First-principles data

Q: What does r²SCAN, at 300 K with vibrations give for cubic InNNi3 in Pm-3m?
A: The r2SCAN volume at 300 K including vibrational effects is 11.45 Å^3/atom.

Task: estimate the r²SCAN, at 300 K with vibrations result for cubic BaF3Li in Pm-3m.
Answer: r2SCAN volume at 300 K including vibrational effects 13.01 Å^3/atom

Task: estimate the r²SCAN, at 300 K with vibrations result for hexagonal BGe3Zr5 in P63/mcm.
Answer: r2SCAN volume at 300 K including vibrational effects 18.18 Å^3/atom

Q: What does r²SCAN, at 300 K with vibrations give for cubic BKMgO3 in P213?
A: The r2SCAN volume at 300 K including vibrational effects is 13.46 Å^3/atom.
Experiment gives BKMgO3 (P213) a volume of 13.30 Å³/atom (295 K, diffraction).

Q: What does r²SCAN, at 300 K with vibrations give for Ag7Sn in P-6m2?
A: The r2SCAN volume at 300 K including vibrational effects is 18.37 Å^3/atom.

Q: What does r²SCAN, at 300 K with vibrations give for orthorhombic BeF12Na24Te7 in Amm2?
A: The r2SCAN volume at 300 K including vibrational effects is 19.37 Å^3/atom.

Task: estimate the r²SCAN, at 300 K with vibrations result for CsKMg2F6 in Fm-3m.
Answer: r2SCAN volume at 300 K including vibrational effects 14.10 Å^3/atom

Q: What does r²SCAN, at 300 K with vibrations give for ThS2 in Fm-3m?
A: The r2SCAN volume at 300 K including vibrational effects is 25.08 Å^3/atom.
When ThS2 (Pnma) is measured, the volume is 22.29 Å³/atom (diffraction).

Q: What does r²SCAN, at 300 K with vibrations give for tetragonal BeO in P42/mnm?
A: The r2SCAN volume at 300 K including vibrational effects is 7.22 Å^3/atom.
Measurements on it find a volume of 6.97 Å³/atom (diffraction).

Q: What does r²SCAN, at 300 K with vibrations give for 2H-LiNbS2 in P63/mmc?
A: The r2SCAN volume at 300 K including vibrational effects is 16.10 Å^3/atom.
As measured, it has a volume of 15.49 Å³/atom (diffraction).

Task: estimate the r²SCAN, at 300 K with vibrations result for K3Sm(BO3)2 in Pnma.
Answer: r2SCAN volume at 300 K including vibrational effects 15.16 Å^3/atom

Q: What does r²SCAN, at 300 K with vibrations give for rhombohedral F6SiSr in R-3m?
A: The r2SCAN volume at 300 K including vibrational effects is 11.92 Å^3/atom.

Q: What does r²SCAN, at 300 K with vibrations give for Heusler Ru2TiSn in Fm-3m?
A: The r2SCAN volume at 300 K including vibrational effects is 15.39 Å^3/atom.

Task: estimate the r²SCAN, at 300 K with vibrations result for HoPdPb in P-62m.
Answer: r2SCAN volume at 300 K including vibrational effects 22.53 Å^3/atom

Task: estimate the r²SCAN+rVV10, at 300 K with vibrations result for tetragonal Na2S4SnZn in I-42m.
Answer: r2SCAN volume at 300 K including vibrational effects 21.39 Å^3/atom